Within PET-OMat-S (machine-learned potential), K3Ag2AuAs2 (C2/m) is found to have a volume per atom of 28.9 Å³/atom. Within CHGNet 0.3.0 (machine-learned potential), Cu2NiSn (P4/mmm) (-3% uniaxial strain along [110]) is found to have a volume per atom of 13.7 Å³/atom. Measurements on unstrained Cu2NiSn (Fm-3m) find a volume of 13.26 Å³/atom (diffraction). HfSiC2 (P3m1) was studied in PET-OMat-S (machine-learned potential), where its volume per atom equals 13.3 Å³/atom. Within r2SCAN, Ta2VWC3 (Cm) is found to have a volume per atom of 11.6 Å³/atom.